ordered Sc<sub>0.25</sub>In<sub>0.25</sub>Al<sub>0.5</sub>N [#10] | SCAN0 | calculated lowest direct bandgap: 4.198 eV
hafnium(IV) oxide [#137], (100) biaxial strain, ε = -1.2% | HISS | calculated lowest direct bandgap: 7.187 eV | strain energy: 3.502 meV per atom | mean in-plane normal stress in the tension-positive convention: -4.339 GPa [observed: unstrained HfO2 (phase not stated): smallest direct gap = 5.9 eV]
K<sub>2</sub>GaH<sub>5</sub> (potassium gallium hydride) [#123] | GW (G₀W₀@HSE06) | calculated lowest direct bandgap: 3.905 eV
RaAlInTe4 [I222], +2.4% uniaxial strain along [100], other dimensions held | r²SCAN+rVV10 | calculated lowest direct bandgap: 1.742 eV
magnesium selenide [#129] | GLLB-SC | calculated lowest direct bandgap: 4.162 eV [observed: MgSe (zincblende, F-43m): band gap = 4.0 eV]
Al3BNP3 [Cm], at 2 GPa | hybrid DFT (HSE06) | calculated lowest direct bandgap: 0.927 eV
ordered ZrS<sub>1.5</sub>Se<sub>0.5</sub> [#12] | HISS | calculated lowest direct bandgap: 1.844 eV
KAlS2 [I-42d] | DSH | calculated lowest direct bandgap: 5.896 eV
Na<sub>2</sub>SiSeO<sub>6</sub> [#146], (11-20) biaxial strain, ε = +0.75% | r²SCAN0 | calculated lowest direct bandgap: 6.710 eV | strain energy: 0.863 meV per atom | mean in-plane normal stress in the tension-positive convention: 1.771 GPa
Al6P3As2Sb [Pmm2] | hybrid DFT (HSE06) | calculated lowest direct bandgap: 1.633 eV
CdZnSSe [R3m], -4.5% uniaxial strain along [0001] | WC | calculated lowest direct bandgap: 0.658 eV [observed: Cd0.5Zn0.5S0.5Se0.5 (wurtzite, P63mc): band gap = 2.43 eV (film, 300 K, optical transmission)]
Rb<sub>2</sub>CaZnF<sub>6</sub> (rubidium calcium zinc fluoride) [#225] | hybrid DFT (HSE06) | calculated lowest direct bandgap: 8.280 eV
monocalcium silicate [#63] | LMBJ | calculated lowest direct bandgap: 5.524 eV
B<sub>5</sub>Bi<sub>2</sub>As<sub>2</sub>Sb [#160] | DFT-PBEsol | calculated lowest direct bandgap: 0.432 eV
Cd<sub>5</sub>Mg<sub>2</sub>STe<sub>6</sub> [#160], +2.4% biaxial strain in (0001), no Poisson relaxation | optB88-vdW | calculated lowest direct bandgap: 0.337 eV
LiAg<sub>3</sub>I<sub>4</sub> (lithium silver iodide) [#121], (001) biaxial strain, ε = +3% | r²SCAN+D3(BJ) | calculated lowest direct bandgap: 2.356 eV
lithium hydride [#160] | DFT-PBEsol | calculated lowest direct bandgap: 3.041 eV
HfSn2S5Se [Cm], -4.5% uniaxial strain along [001] | r²SCANh | calculated lowest direct bandgap: 1.782 eV
germanium disulphide [#58] | r²SCAN50 | calculated lowest direct bandgap: 3.132 eV
WAlO<sub>4</sub> (tungsten aluminum oxide) [#12], (001) biaxial strain, ε = -1% | DD-r²SCANH | calculated lowest direct bandgap: 2.890 eV
SiC [Imm2], +3% biaxial strain in the (001) plane, other dimensions held | vdW-DF3-opt1 | calculated lowest direct bandgap: 1.547 eV [observed: unstrained SiC (cubic, F-43m): smallest direct gap = 6.0 eV (300 K)]
TaSrNO<sub>2</sub> [#99], using the BaTaNO<sub>2</sub> cell parameters | DFT (r2SCAN) (remark: doubtful: two programs disagree under PBEsol) | calculated lowest direct bandgap: 1.924 eV [observed: unstrained TaSrNO2 (I4/mcm): optical gap = 2.1 eV (powder, diffuse reflectance onset)]
zincblende Si<sub>0.5</sub>Ge<sub>0.5</sub> [#216], at 1.5 gigapascals | hybrid DFT (HSE06) | calculated lowest direct bandgap: 2.809 eV
CaF2 [Fm-3m], started as fluorite | hybrid DFT (HSE06) | calculated lowest direct bandgap: 9.609 eV [observed: smallest direct gap = 12.1 eV (far-UV reflectance)]